crystal, space group, method, mean atomic volume [Å^3/atom], experimental value
Zn6S5Se, "C2, No. 5", PET-OMat-S (machine-learned potential), 20.7, -
ErCoSi2, "Cmcm, No. 63", PET-OMat-S (machine-learned potential), 16.0, -
CaTi2Ir2, I4/mmm, DFT-PBEsol, 19.0, -
UMo2O6, "C2/m, No. 12", DFT-PBEsol, 12.7, -
ScRh4, "I4/m, No. 87", DFT (r2SCAN), 14.7, -
karelianite (vanadium sesquioxide), -, PET-OMat-S (machine-learned potential), 10.7, volume = 9.86 Å³/atom (diffraction)
Ru2Rh2Co, "Immm, No. 71", PET-OMat-S (machine-learned potential), 13.3, -
Si8C2Sn5Ge, "I-42m, No. 121", PET-MAD-S 1.6 (machine-learned potential), 21.4, -
aluminum antimonide, "Cmcm, No. 63", PET-OMAD-S (machine-learned potential), 22.5, AlSb (F-43m): volume = 28.86 Å³/atom (diffraction)
NbAu2, "I4/mmm, No. 139", PET-OMat-S (machine-learned potential), 17.8, NbAu2 (P6/mmm): volume = 16.69 Å³/atom (diffraction)
Ce2TeSeCl2, P4mm, DFT-PBEsol, 24.8, -
SnGe, "P6_3mc, No. 186", DFT (r2SCAN), 28.7, -
Cu3Au-type Pt3In, -, MACE-MPA-0 (machine-learned potential), 16.7, volume = 15.86 Å³/atom (diffraction)
copper germanium selenide, "Cmc2_1, No. 36", DFT-PBEsol, 21.2, "Cu2GeSe3 (Cc): volume = 21.48 Å³/atom (293 K, diffraction)"
Ta2NbW2Mo2, "Amm2, No. 38", PET-MAD-S 1.6 (machine-learned potential), 16.7, -
VCu4Ru4, "I4/mmm, No. 139", DFT (r2SCAN), 12.6, -